{"compound": "Pd", "system": "-1.6% biaxial strain in the (110) plane", "experimental value": "unstrained Pd (Fm-3m): volume = 14.75 Å³/atom (diffraction)", "method": "GFN1-xTB (tight binding)", "volume [Å³/atom]": 15.7}
{"compound": "MgO", "space_group": "Fm-3m", "system": "+3% shear strain between [001] and [110]", "experimental value": "unstrained MgO (Fm-3m): electronic permittivity = 3 (from n squared), refractive index = 1.715 (at 1529.52 nm, 296.45 K)", "method": "LDA", "lowest optical phonon at the zone centre (negative if imaginary) [cm⁻¹]": 412.5, "mean electronic relative permittivity": 3.100, "long-wavelength refractive index (mean over directions)": 1.761}
{"compound": "SnPdSc", "space_group": "F-43m, cubic", "method": "rev-vdW-DF2", "energy of formation [eV/atom]": -0.82}
{"compound": "ZrTa3C4", "space_group": "Pmmm, orthorhombic", "method": "r²SCAN", "energy of formation [eV/atom]": -0.84}